Computed values

r2SCAN+rVV10 run on ordered Mg0.75Zn0.25S [Cmmm] finished: V/N = 17 Å^3/atom
r2SCAN+rVV10 run on antimony arsenide [P2_13] finished: V/N = 28 Å^3/atom [expt.: SbAs (R-3m): volume = 25.35 Å³/atom (diffraction)]
r2SCAN+U run on FeLu2Na2O5 [P1] finished: V/N = 13 Å^3/atom
GGA-PBE run on BeFeNi3Si3 [R3] finished: V/N = 11 Å^3/atom